- orthorhombic ZrRu3N4 (zirconium ruthenium nitride) [Cmmm, #65]: HSE06 hybrid DFT theoretical band gap 0.00 eV
- TiSn3O8 [Immm], -2% biaxial strain in the (001) plane: rigid-ion Morse (force field) volume 11.2 Å³ per atom
- FeCo2Ga [Fm-3m], at 6 GPa: GGA-PBEsol volume 11.0 Å³ per atom [measured: FeCo2Ga (Fm-3m) at ambient pressure: volume = 11.80 Å³/atom (diffraction)]
- A15 Nb3In, -1% (001) biaxial strain: MS0 density of states within about 0.2 eV of the Fermi level 1.406 states/eV per atom, energy relative to the unstrained cell 3.337 meV/atom, mean in-plane stress, positive in tension -2.763 GPa
- rhombohedral YAuSTe [R-3m, #166]: rev-vdW-DF2 volume 26.6 Å³ per atom
- orthorhombic Hf4V2Ge5 (hafnium vanadium germanide) [Ibam, #72]: GGA-PBEsol volume 16.4 Å³ per atom
- hexagonal Mg3PN3 [P6_3/mmc, #194]: GGA-PBEsol (remark: without LO-TO splitting) top optical phonon 988 cm⁻¹
- tetragonal Zn2SeO [P-4m2, #115]: HSE06 hybrid DFT theoretical band gap 1.46 eV
- SnGe5Se5Te [P2/m], at 2 GPa: GGA-PBEsol reflectance at 589 nm 76.64 %, refractive index at 589 nm 3.607, extinction coefficient at 589 nm 6.367, refractive index at 193 nm 1.450, extinction coefficient at 193 nm 1.787
- tetragonal intermetallic Ru4Ni5 [I4/mmm, #139]: DFT-LDA (remark: doubtful: it includes the strain energy of another functional's geometry) energy of formation 0.14 eV per atom
- monoclinic C28H16N2 [C2/c, #15], at a pressure of 4.5 GPa: vdW-DF3-opt2 volume 8.2 Å³ per atom [measured: C28H16N2 (C2/c) at ambient pressure: volume = 10.38 Å³/atom (190 K, diffraction)]
- trigonal HfCr3Al2C2 (hafnium chromium aluminum carbide) [P3m1, #156]: GGA-PBEsol (remark: without LO-TO splitting) top optical phonon 690 cm⁻¹
- Ge4SF6 [R3]: HSE06 hybrid DFT theoretical band gap 3.95 eV
- Hf2MnNi3 [R-3m], spins up-up-down-down: DFT-LDA net moment 0.00 μB per atom
- tetragonal Ga7N5P2 [I-4m2, #119], uniaxial strain ε = -2% along [001]: r2SCAN meta-GGA energy relative to the unstrained cell 2.205 meV/atom, uniaxial stress, positive in tension -2.441 GPa
- tetragonal AgMnAuAsTe4 [I-4, #82]: PET-OMat-S (machine-learned potential) (remark: without LO-TO splitting) top optical phonon 192 cm⁻¹
- monoclinic La4GeAsTe2 [P2/m, #10], +1% biaxial strain in (010), no Poisson relaxation: r2SCAN meta-GGA density of states within about 0.2 eV of the Fermi level 0.336 states/eV per atom, energy relative to the unstrained cell 2.816 meV/atom, mean in-plane stress, positive in tension 1.343 GPa
- cubic intermetallic MgScIr4 [F-43m, #216], uniaxially strained by +1% along [111], zero transverse strain: HSE12s+SOC density of states within about 0.2 eV of the Fermi level 0.706 states/eV per atom
- cubic ordered Ba0.5Sr0.5NbO3 [Fm-3m, #225]: optB88-vdW density of states within about 0.2 eV of the Fermi level 0.246 states/eV per atom
- hexagonal ordered Hg0.5Zn0.5S0.5Se0.5 [P6_3mc, #186]: vdW-DF-C09 volume 24.4 Å³ per atom
- rhombohedral YCr2AlO6 (yttrium chromium aluminum oxide) [R3, #146], ordered R3 structure with 100% unlike-atom pairs: TM net moment 0.60 μB per atom
- Li2Cd2PSb [R3m]: GGA-PBEsol bulk modulus 50 GPa
- cubic intermetallic MgNbOsAl [F-43m, #216]: HSE06 hybrid DFT mean electron mass 0.32 electron masses
- 2H-MoS2, at a pressure of 2 GPa: PBEsol+DMFT largest lasting moment of a d shell in the paramagnet 0.085 μB, largest instantaneous moment of a d shell 1.724 μB